* zinc blende beryllium telluride: r²SCAN ion-clamped dielectric constant (r²SCAN) 6.90 [measured: electronic permittivity 6.9]
* tetragonal Zn3Se2Cl2 (space group P-4m2): r²SCAN ion-clamped dielectric constant (r²SCAN) 4.03
* orthorhombic Be3GeS5 (space group C222_1): r²SCAN ion-clamped dielectric constant (r²SCAN) 5.54
* monoclinic GaCs3O3 (space group P2_1/c): r²SCAN ion-clamped dielectric constant (r²SCAN) 3.25
* rhombohedral potassium sodium niobate (space group R3): r²SCAN ion-clamped dielectric constant (r²SCAN) 4.83 [measured: KNaNb2O6 (alloy, Amm2): electronic permittivity 4.8 (99% dense, 295 K, oscillator fit to infrared reflectivity and THz spectra)]
* orthorhombic Ga3AsS3 (space group Pmn2_1): r²SCAN ion-clamped dielectric constant (r²SCAN) 6.61
* hexagonal BiSnCs (space group P6_3mc): r²SCAN ion-clamped dielectric constant (r²SCAN) 14.05
* VO2F (space group Cc): r²SCAN ion-clamped dielectric constant (r²SCAN) 4.14
* 1T-zirconium diselenide (space group P-3m1): r²SCAN ion-clamped dielectric constant (r²SCAN) 11.29
* pirquitasite (silver zinc tin sulfide) (space group I-4): r²SCAN ion-clamped dielectric constant (r²SCAN) 6.76
* orthorhombic WBa2O5 (space group Cmc2_1): r²SCAN ion-clamped dielectric constant (r²SCAN) 3.61
* LiSAF (LiSAF): r²SCAN ion-clamped dielectric constant (r²SCAN) 1.97